Computed values

We ran HSE06+D3(BJ) on C12H14N4O6Cd (P-1) and found that its calculated minimum direct band gap is 4.114 eV.

When B4CCl6O (#160) (+1.5% shear, axes [0001] and [11-20]) is calculated with r2SCAN meta-GGA, the calculated bandgap is 4.57 eV.

We ran r2SCAN meta-GGA on Pd2Co3Pt2Ni (I-4m2) (+0.75% biaxial strain in the (100) plane) and found that its spin polarization near the Fermi level is -65.20 %, its maximum atom-resolved spin moment is 2.228 Bohr magnetons and its mean in-plane stress σ∥ (positive = tensile) is -0.192 GPa.

We ran DFT-LDA on L12 Pt3Ti (#221) ([001] axis strained by +1%, remaining dimensions unchanged) (remark: doubtful) and found that its near-Fermi-level density of states (DOS, window half-width ≈ 0.2 eV) is 0.488 states/eV per atom and its Fermi velocity averaged over the Fermi surface is 2.323 10⁵ m/s.

We ran r2SCAN meta-GGA on GeSi13 (Cm) (-1.6% uniaxial strain along [010]) and found that its cell volume per atom is 20.1 Å³/atom.

We ran HSE06 hybrid DFT on Na2SnS2Te (Imm2) and found that its calculated bandgap is 2.44 eV.

When Hf3TiFe8 (R3m) (+1.5% biaxial strain in the (10-10) plane) is calculated with mTASK (remark: doubtful), the total magnetic moment per atom is 1.22 μB/atom.

Experimentally, MgS (Fm-3m) has a volume of 17.61 Å³/atom (diffraction). When rocksalt magnesium sulfide is calculated with r2SCAN meta-GGA, the cell volume per atom is 17.5 Å³/atom.

We ran r2SCAN meta-GGA on Ti3Ni5 (Cmmm) (remark: doubtful: it includes the strain energy of another functional's geometry) and found that its formation enthalpy is -0.35 eV/atom.

We ran SCAN on F6FeTl (#148) (remark: doubtful: it includes the strain energy of another functional's geometry) and found that its formation enthalpy is -2.25 eV/atom.

We ran HSE06 hybrid DFT on GaMn4Nb4Ni4Zn3 (#215) and found that its near-Fermi-level density of states (DOS, window half-width ≈ 0.4 eV) is 0.312 states/eV per atom.

We ran DFT (PBEsol) on Mo4Nb5W (#123) and found that its near-Fermi-level density of states (DOS, window half-width ≈ 0.2 eV) is 0.638 states/eV per atom, its isotropic shear modulus μ (Hill approximation) is 86.53 GPa, its Hill-averaged Young's modulus is 231.3 GPa, its C11 is 405.2 GPa, its C12 is 155.4 GPa and its C13 is 148.9 GPa.

We ran DFT (PBEsol) on MnRu2Ga (R-3m) (+1.5% biaxial strain in the (10-10) plane, other dimensions held) and found that its near-Fermi-level density of states (DOS, window half-width ≈ 0.4 eV) is 0.505 states/eV per atom, its maximum atom-resolved spin moment is 2.600 Bohr magnetons, its strain-induced change in total energy is 10.46 meV per atom and its mean in-plane stress σ∥ (positive = tensile) is 8.255 GPa.

When CoNiPtSi6 (#44) is calculated with DFT-LDA (remark: doubtful: it includes the strain energy of another functional's geometry), the formation enthalpy is -0.53 eV/atom.

When Te3Ti2 (#148) is calculated with r2SCAN meta-GGA, the near-Fermi-level density of states (DOS, window half-width ≈ 0.2 eV) is 0.695 states/eV per atom.

We ran DFT-LDA on CrIr6V (#123) (remark: without LO-TO splitting) and found that its maximum zone-center phonon frequency (no LO-TO splitting) is 254 cm-1.

When InGaZnO4 (R3m) (+1.5% shear strain between [11-20] and [1-100]) is calculated with r2SCAN meta-GGA (remark: doubtful), the hole effective mass mh* harmonically averaged over directions is 1.250 mₑ.

When C16H4I4N4 (P-1) (at 1.5 GPa) is calculated with r²SCAN+D3(BJ), the unit-cell parameter a is 5.764 Å, the b is 6.348 Å, the lattice constant c is 11.14 Å, the mass density is 3.265 g cm⁻³ and the avg. NN distance rNN is 1.371 Å.

We ran HISS+SOC on delta′-niobium nitride (#194) (uniaxial [11-20] strain of -1.5%) and found that its near-Fermi-level density of states (DOS, window half-width ≈ 0.2 eV) is 0.115 states/eV per atom.

When BrISn (#62) is calculated with r²SCAN+rVV10, the cell volume per atom is 34.2 Å³/atom.

When CoSiSm (#129) is calculated with SevenNet-0 (machine-learned potential), the cell volume per atom is 18.6 Å³/atom.

When CdMg2S4Zn (#8) is calculated with vdW-DF-cx, the formation enthalpy is -1.15 eV/atom.

When HfMo2O10Zr (#2) is calculated with HSE06 hybrid DFT, the calculated bandgap is 3.66 eV.

When Cd7S3Te4 (#160) is calculated with PBEsol+D3, the formation enthalpy is -0.40 eV/atom.

Experiment gives unstrained InN (zincblende, F-43m) a band gap of 0.61 eV (direct). We ran DFT (PBEsol) on InN (F-43m) (+6.75% shear strain between [110] and [001]) and found that its calculated bandgap is 0.00 eV.

When Cd5Li4 (I4/mmm) is calculated with r2SCAN meta-GGA, the cell volume per atom is 19.3 Å³/atom.

When CdSe4Zn3 (#115) is calculated with HSEsol, the cell volume per atom is 23.6 Å³/atom.

We ran r2SCAN meta-GGA on Al2As2In3P3 (#160) (under 2 GPa pressure) (remark: doubtful) and found that its effective mass of electrons is 0.11 mₑ.

As measured, unstrained CrSi (P213) has a volume of 12.33 Å³/atom (diffraction). When B20 chromium monosilicide (under biaxial strain of +3% in the (110) plane) is calculated with r2SCAN meta-GGA, the cell volume per atom is 12.3 Å³/atom.

When PtFe15 (Pm-3m) (+0.5% uniaxial strain along [001]) is calculated with DFT (PBEsol), the mass density is 9.456 g cm⁻³, the avg. NN distance rNN is 2.423 Å, the shortest bond length from Pt to its first coordination sphere is 2.509 Å, the longest Pt bond length in the first coordination shell is 2.843 Å and the mean transverse normal strain is -0.172 %.

We ran optB88-vdW on V5W3Pd4 (I4mm) (I4mm order with 50% unlike pairs) (remark: doubtful: it includes the strain energy of another functional's geometry) and found that its formation enthalpy is -0.05 eV/atom.

When molybdenum digermanide (#180) (under biaxial strain of +0.75% in the (0001) plane) is calculated with PBEsol+DMFT, the maximum PM-phase persistent d-shell moment is 0.025 Bohr magnetons, the largest instantaneous d-shell magnetic moment is 1.730 Bohr magnetons and the QP mass enhancement is 1.077.